Task: estimate the PBEsol+SOC result for Al3Co4Si (P4/mmm) (at 10 gigapascals).
Answer: calculated electronic band gap 0.00 eV

In experiments on In0.75Ga0.25P (P63mc), the band gap is 1.6 eV (nanostructure, 10 K, photoluminescence assigned to band-to-band emission).
Task: estimate the r2SCAN0 result for In3GaP4 (I-42m) (on the lattice of In3GaAs4).
Answer: calculated electronic band gap 1.72 eV

Task: estimate the HISS result for sodium chromium disulfide (NaCrS2) (P-3m1) (at the lattice parameters of NaCrSe2).
Answer: calculated electronic band gap 2.64 eV

Task: estimate the hybrid DFT (HSE06) result for MAX-phase Cr2GaN.
Answer: calculated electronic band gap 0.00 eV